Simulation summary

Formula	Space group	experiment	Functional	Band gap Eg neglecting spin-orbit coupling (r2SCAN) [eV]
C9H8O	P21/c, monoclinic	-	r²SCAN	2.68
Ag1 Bi1 F4	I41/amd, tetragonal	-	r²SCAN	3.38
C10H14N4S2	P21/c, monoclinic	-	r²SCAN	3.53
TaOBr3 (tantalum(V) oxybromide)	C2/m, monoclinic	-	r²SCAN	2.64
Au2 Br8 Ca1	I422, tetragonal	-	r²SCAN	0.79
K4Mg2SnGe	Amm2	-	r²SCAN	0.31
Ag6Si2O7 (silver pyrosilicate)	C2/m, monoclinic	-	r²SCAN	0.51
Au2 O16 S4 Zn1	Fdd2, orthorhombic	-	r²SCAN	2.29
LiBF4·H2O	Pnna, orthorhombic	-	r²SCAN	8.04
As2 Ca1 Cd1 Rb2	P-4m2, tetragonal	-	r²SCAN	1.05
Ag3 F6 Na3 O6 W2	R-3, rhombohedral	-	r²SCAN	2.78
Ga5 P3 Se3	Pmm2, orthorhombic	-	r²SCAN	1.08
C16H18O2	C2/c	-	r²SCAN	3.74
C30H22N4O8	P-1, triclinic	-	r²SCAN	2.46
KNaNb2O6	Pm	-	r²SCAN	2.43
C13H22O5	P-1	-	r²SCAN	5.12
K2 O7 Rb2 V2	C2/m, monoclinic	-	r²SCAN	3.87
Al1 Se3 Y1	Pm, monoclinic	-	r²SCAN	2.03
Cs1 F4 O10 P3 Ti2	P2/c, monoclinic	-	r²SCAN	3.36
Cs3 F5 O1 Zr1	I4mm, tetragonal	-	r²SCAN	5.02
B1 Cu1 S1 Se1	I212121, orthorhombic	-	r²SCAN	1.84
C20H15AuN2Sn	C2/c, monoclinic	-	r²SCAN	4.10
As1 K1 O6 Te1	P312, trigonal	-	r²SCAN	3.77
Cs2 Hf1 O12 W3	C2, monoclinic	CsHf0.5W1.5O6 (alloy, Fd-3m): band gap 3.5 eV (diffuse reflectance)	r²SCAN	3.40
Mg1 P2 Ra2	Cmc21, orthorhombic	-	r²SCAN	1.19
Cd1 Ga2 Po4	I-4, tetragonal	-	r²SCAN	0.53
Ba2 F1 O3 Rh1	P4/nmm, tetragonal	-	r²SCAN	0.05
MgP4O11	P21/c	-	r²SCAN	6.12
S2 Se3	Cc, monoclinic	-	r²SCAN	1.78
Ge1 Li1 O4 Sc1	Pnma, orthorhombic	-	r²SCAN	4.79
C11H13N5O5	P1, triclinic	-	r²SCAN	3.22
Pd3 Sb4 Zr3	I-43d, cubic	-	r²SCAN	0.69